Yb(IO3)3·2H2O (P-1): theory against experiment

Volume. Calculations give 12.1 Å³/atom with r2SCAN+rVV10. Measurements give 12.66 Å³/atom (diffraction).